Computed values

We ran derived from diffusion Monte Carlo on cohesion (with LDA's fixed nodes) and from the RPA on formation and cohesion (on r2SCAN's orbitals) on SrSHI [P21/m, #11] and found that its shortfall of the RPA's cohesive energy is 0.12 eV per atom.

When Zr3MgO [Cmcm, #63] is calculated with DFT (r2SCAN), the bulk modulus is 109 GPa.

When Ca2GaSbS5 [Pnma] is calculated with r2SCAN+rVV10, the density is 3.43 g/cm³, the energy above competing phases is 102 meV/atom and the cohesive energy is 4.18 eV/atom.

When Co2FeSi [Fm-3m] is calculated with r2SCAN, at 300 K with vibrations, the volume at 300 K with vibrations by r2SCAN is 11.08 Å³ per atom.

When Ba(OH)Br [Pnma] is calculated with DFT (r2SCAN), the formation energy is -2.2 eV per atom.

When Te17Se12 [P1] is calculated with hybrid DFT (HSE06), the calculated band gap is 1.0 eV.

Measurements on PdSeS (PdS2 type) find a band gap of 0.65 eV. When PdSeS [P212121, #19] is calculated with an optimally tuned hybrid with spin-orbit coupling, the calculated band gap is 0.6 eV.

We ran the RPA on the bulk modulus (on r2SCAN's orbitals) on MoRu2 [C2/m] and found that its bulk modulus by the RPA is 302 GPa.

When CoFe3B4 [Pm, #6] is calculated with r2SCAN+DMFT at 600 K with a fixed double counting, paramagnetic, the paramagnet's gap by DMFT is 0.0 eV, the instantaneous local moment by DMFT is 1.86 μB and the lasting local moment by DMFT is 0.79 μB.

When the (10-10) surface of Ir3Ca5O12 [P-62m, #189] is calculated with DFT (r2SCAN), the work function is 5.2 eV.

As measured, RbMnF4·H2O (C2/c) has a volume of 12.56 Å³/atom (diffraction). We ran r2SCAN+U on RbMnF4·H2O [C2/c, #15] and found that its volume is 13 Å³ per atom.

Experiment gives B2O3 (amorphous) a formation enthalpy of -297.6 kcal/mol, or -2.581 eV/atom (298 K, glass). We ran DFT (r2SCAN) on beta-B2O3 [Cmc21, #36] and found that its formation energy is -2.5 eV per atom.